How well do first-principles methods describe cubic Li3Sb?

Volume: expt.: 17.64 Å³/atom (diffraction); 17.75 Å³/atom (diffraction) | calculated: MACE-MPA-0 (machine-learned potential) 17.64 Å³/atom; PBE 17.61 Å³/atom; PBEsol 17.09 Å³/atom; WC 17.29 Å³/atom; rMS-RPBEl 17.92 Å³/atom; LDA 16.41 Å³/atom; PBEsol+D3(BJ) 15.95 Å³/atom; rVV10 17.76 Å³/atom; vdW-DF-cx 17.86 Å³/atom; r2SCAN 17.46 Å³/atom; HSE06 17.28 Å³/atom; PBE+D3 16.65 Å³/atom; r²SCAN+rVV10 17.35 Å³/atom; r²SCAN+D3(BJ) 16.93 Å³/atom
Band gap: expt.: 1.25 eV (β) | calculated: PBE0 1.77 eV; vdW-DF-cx 0.76 eV; mBJ 1.22 eV; PBEsol+SOC 0.52 eV; GW (G0W0@LDA) 1.36 eV; r2SCAN 1.10 eV; LDA 0.74 eV; r²SCAN+D4 1.10 eV; N12-SX 0.88 eV; SCAN 1.02 eV; GW (G0W0@PBEsol) 1.31 eV; GW (G0W0@PBE) 1.36 eV; PBE 0.71 eV; PBE+SOC 0.48 eV
Lattice thermal conductivity at 300 K: expt.: 2 W/(m K) (thermal conductivity, polycrystal, 98% dense, 300 K, less the electrons' part, laser flash with Dulong-Petit heat capacity) | calculated: PBEsol 3.058 W/(m K)
Lattice constant a: expt.: 6.572 Å (β, BiF3 type) | calculated: HSE06 6.513 Å; PBEsol 6.492 Å; r2SCAN 6.532 Å; PBE 6.551 Å
Density: expt.: 3.34 g/cm³ (β, X-ray density); 3.29 g/cm³ (β) | calculated: r2SCAN 3.38 g/cm³; PBEsol 3.461 g/cm³; PBE 3.369 g/cm³; HSEsol 3.48 g/cm³; HSE06 3.42 g/cm³; r²SCAN+rVV10 3.41 g/cm³